Simulation summary

With HSE06 hybrid DFT, we obtain for A15 Nb3Bi a calculated band gap E_g of 0.00 eV. Measurements on it find a band gap of 0 eV (A15, a metal, no gap).
With r2SCAN+rVV10, we obtain for Pb2 S1 Sn1 Te2 (space group P3m1) an electron effective mass of 0.14 m0.
Calculations on Al4 Cd1 Sb4 Te1 (space group R3m) with optB86b-vdW (remark: doubtful: it includes the strain energy of another functional's geometry) yield a formation enthalpy of -0.19 eV/atom.
With r2SCAN meta-GGA, we obtain for Ti1 V5 (space group P2/m) an average DOS within approximately ±0.4 eV of the Fermi level of 1.580 states/eV per atom.
Calculations on Be1 Cd1 O2 (space group I-42d) (uniaxial ε_[100] = +2%, ε_⊥ = 0) with WC yield a calculated min. direct gap of 1.374 eV.
With r2SCAN meta-GGA, we obtain for O3 Sc2 (space group Immm) a volume of 12.5 Å3/atom. In the lab, O3 Sc2 (Ia-3) shows a volume of 11.89 Å³/atom (296 K, diffraction).
With r2SCANh, we obtain for Al2 As5 In3 (space group R3m) (pressurized to 4 GPa) a calculated band gap E_g of 1.50 eV.
With evGW0@r2SCAN, we obtain for As2 H2 O6 Ti1 (space group P-3) (at the lattice parameters of TiAs2O6F2) a calculated min. direct gap of 5.985 eV.
With r2SCAN meta-GGA, we obtain for Al3 As4 In3 Sb2 (space group P3m1) ((11-20) in-plane biaxial strain of -3%, no out-of-plane cell relaxation) a ΔE vs. the undeformed cell of 23.91 meV atom⁻¹ and an average in-plane stress (tensile positive) of -4.882 GPa.
With HSE06 hybrid DFT, we obtain for Ge2 H3 Na1 O5 (space group P1) a volume of 13.9 Å3/atom.
Calculations on Mg1 Ni2 P2 (space group I4/mmm) with GGA-PBEsol (remark: without LO-TO splitting) yield a highest optical phonon frequency at Γ of 490 cm⁻¹.
Calculations on Ga2 Mg1 S3 Te1 (space group P1) with DD-r2SCANH+SOC yield a calculated band gap E_g of 3.64 eV.
Calculations on Ag1 Cu8 (space group I4/mmm) with EAM (force field) yield an elastic constant C44 of 49.46 GPa, a Poisson's ratio ν_H in the Hill approximation of 0.405, a longitudinal acoustic velocity (polycrystalline average) of 4.014 km/s, an isotropic aggregate V_S of 1.605 km/s and a Debye temperature derived from elastic moduli of 232.9 K.
Calculations on Cu3 Ge1 (space group Pm-3m) with GGA-PBEsol yield an average DOS within approximately ±0.2 eV of the Fermi level of 0.319 states/eV per atom and an average Fermi velocity of 9.690 10⁵ m/s.
With GGA-PBEsol, we obtain for InAlN2 (space group P3m1) (at 2 GPa) a lowest zone-center optical phonon frequency (negative if imaginary) of 140.9 cm⁻¹, an orientation-averaged phonon thermal conductivity at 300 K of 94.22 W/m·K, a phonon thermal conductivity κ_ph in the plane normal to c at 300 K of 102.6 W/m·K, a lattice thermal conductivity in the c direction at 300 K of 77.47 W/m·K and an isotropic average of the lattice thermal conductivity tensor at 300 K in the absence of isotopic disorder of 95.26 W/m·K.
Calculations on K2NaNbSe4 (space group I-42m) with HSE06 hybrid DFT yield a calculated min. direct gap of 2.385 eV and an orientationally averaged effective hole mass (harmonic average) of 0.872 m0.
With WC, we obtain for AlScN2 (space group C2/m) a calculated min. direct gap of 1.131 eV.
With r2SCAN+rVV10, we obtain for Cr2 Nb1 (space group I41/amd) an average DOS within approximately ±0.4 eV of the Fermi level of 1.039 states/eV per atom.
With DD-PBE0, we obtain for Be1 Cd2 S3 Se1 Zn1 (space group Pm) a calculated band gap E_g of 2.52 eV.
Calculations on Ag1 In1 Ni2 Sb1 (space group P3m1) with r2SCAN+rVV10 yield an average DOS within approximately ±0.2 eV of the Fermi level of 0.340 states/eV per atom.
With r2SCAN+D4, we obtain for BaMgZnAl (space group F-43m) (at 1.5 GPa) an average DOS within approximately ±0.2 eV of the Fermi level of 0.424 states/eV per atom and an average Fermi velocity of 7.326 10⁵ m/s.
With PET-OMat-S (machine-learned potential), we obtain for Al1 Cu2 Se4 Tl1 (space group I-42m) (remark: without LO-TO splitting) a highest optical phonon frequency at Γ of 351 cm⁻¹.
Calculations on Au3 In1 Sb2 (space group I4/mmm) with GGA-PBEsol yield an average DOS within approximately ±0.2 eV of the Fermi level of 0.425 states/eV per atom.
Calculations on ScCuS2 (space group P3m1) with PET-MAD-S 1.6 (machine-learned potential) yield a formation enthalpy of -1.53 eV/atom.
With HSE06 hybrid DFT, we obtain for KO2Cl (space group C2/c) (remark: without LO-TO splitting) a highest optical phonon frequency at Γ of 898 cm⁻¹.
Calculations on V4C3 (space group C2/m) with HSE06 hybrid DFT (remark: doubtful: it includes the strain energy of another functional's geometry) yield a structural energy difference relative to the Cmmm form of 35.39 meV atom⁻¹.
With PET-OMat-S (machine-learned potential), we obtain for Au1 In1 Sn1 Zr1 (space group Pmmm) a formation enthalpy of -0.39 eV/atom.
Calculations on Cu2 Ni1 (space group P-3m1) with MEAM (force field) yield a lowest zone-center optical phonon frequency (negative if imaginary) of 101.3 cm⁻¹.
With PBE0, we obtain for Al1 In5 N6 (space group R3) a calculated min. direct gap of 1.987 eV.
With r2SCAN+rVV10+SOC, we obtain for hexagonal WSi2 (space group P6222) (-1% uniaxial deformation along [1-100]) a ΔE vs. the undeformed cell of 1.798 meV atom⁻¹ and a longitudinal stress in uniaxial tension (+) or compression (−) of -4.405 GPa.
Calculations on Al1 In1 Zr4 (space group P-6m2) with PET-OMat-S (machine-learned potential) (remark: without LO-TO splitting) yield a highest optical phonon frequency at Γ of 265 cm⁻¹.
Calculations on CsScS2 (space group R-3m) with DFT-LDA yield a Debye temperature derived from elastic moduli of 332.7 K.